Crystal, Symmetry, Case, Functional, Remark, Result
AcPt2As2, Pnma, -, DFT-r2SCAN, -, volume 21.5 Å³ per atom
Se1 Si2 Te1 Zr2, "P4mm, #99", -, DFT-r2SCAN, -, shear modulus 47 GPa; Young's modulus 109 GPa
NiTc2O8, P-3m1, -, r2SCAN+U+rVV10, the magnetic order is undecided, largest atomic moment 1.71 μB; magnetisation 0.14 T; lead of parallel spins over the best other order 0.0 meV per magnetic atom
Ir1 Mg2 Sr1, "Cmcm, #63", -, DFT-r2SCAN, -, shear modulus 28 GPa; Young's modulus 70 GPa
Cs1 Sn1 Te2, "C2/m, #12", -, r2SCAN+rVV10, -, energy above competing phases 30 meV/atom
Cd8 Hg3 Se4 Tc1 Te8, "Cm, #8", -, DFT-HSE06, -, calculated band gap 1.02 eV
AgCuMgSiS4, I-4, -, DFT-HSE06, -, volume 20.4 Å³ per atom
Zn3BeTe4, P3m1, -, r2SCAN+rVV10, -, shear modulus 27 GPa; Young's modulus 70 GPa
Ag4 In2 Mg13 Pb1 Te20, "I-4, #82", -, DFT-HSE06, -, calculated band gap with spin-orbit coupling 0.74 eV
K1 Mo1 O3, "Pm-3m, #221", -, r2SCAN+rVV10, -, volume 11.9 Å³ per atom
Li2BeSiSe4, I-4, (100) surface, DFT-r2SCAN, -, surface energy 0.46 J/m²
Cu4 K3 Na1 Se4, "P-3m1, #164", -, optB86b-vdW, -, volume 22.9 Å³ per atom
Ba2 In2 O5, "Pbam, #55", -, DFT-r2SCAN, -, net magnetic moment 0.00 μB per atom
Ba2SrH4(CN2), "P4/mbm, #127", -, "an estimate of Ce³⁺'s light (PBEsol ΔSCF and a learned potential's force constants, scaled to measurement)", -, estimated energy of Ce³⁺'s 5d-4f emission 1.41 eV
Co2 Sc1 Si2 Zr1, "P-62m, #189", -, DFT-r2SCAN, -, largest atomic moment 1.48 μB; magnetisation 0.00 T; size of the spin polarisation at Fermi level 0.00 %; lead of parallel spins over the best other order -9 meV per magnetic atom
Ta6In3C4, P-6m2, (0001) surface, DFT-r2SCAN, -, surface energy 1.01 J/m²